DFT results

EAM (force field) predicts that CoPd (R-3m) (+0.75% biaxial strain in the (10-10) plane) has a volume of 13 Å³ per atom.

PET-OMat-S (machine-learned potential) gives cubic perovskite CsCdF₃ a volume of 19 Å³ per atom.

DFT-r2SCAN gives antifluorite Mg₂Ge (Fm-3m, cubic) a volume of 21 Å³ per atom.

MACE-MPA-0 (machine-learned potential) gives GeWO5 (I4mm) (at 20 GPa) a volume of 14 Å³ per atom.

GFN1-xTB (tight binding) predicts that NbWS4 (P-6m2) (+1.6% biaxial strain in the (0001) plane) has a volume of 17 Å³ per atom.

GFN1-xTB (tight binding) gives ordered Hf₀.₂₅Ti₀.₇₅O₂ (C222, orthorhombic) (+1.5% biaxial strain parallel to (010)) a volume of 11 Å³ per atom.

SevenNet-0 (machine-learned potential) predicts that PbAl₂SnO₆ (lead aluminum tin oxide) (R32, rhombohedral) has a volume of 11 Å³ per atom.

MACE-MPA-0 (machine-learned potential) gives ordered K₀.₅Li₀.₅NbO₃ (R3, rhombohedral) a volume of 15 Å³ per atom.

DFT-PBE predicts that VTa2NbN4 (P3m1) has a volume of 13 Å³ per atom.

DFT-PBE gives YInN₂ (yttrium indium nitride) (P4/mmm, tetragonal) (pressurized to 3 GPa) a volume of 14 Å³ per atom.

In the lab, MgO (Fm-3m) shows a volume of 9.34 Å³/atom (296 K, diffraction). DFT-r2SCAN predicts that MgO (magnesium oxide) has a volume of 9 Å³ per atom.

DFT-PBE predicts that HfSnSe₄ (hafnium tin selenide) (R-3m, rhombohedral) has a volume of 25 Å³ per atom.